DFT results

B3LYP predicts that CaCrO4 in I41/amd (at 10 GPa) has a theoretical band gap of 3.88 eV.

DD-r2SCANH gives GaAl2N3 in P-3m1 ([0001]–[1-100] shear strain: +2.4%) a theoretical band gap of 4.67 eV. As measured, GaAl2N3 (alloy, P63mc) has a band gap of 4.87 eV (film, optical transmittance and reflectance).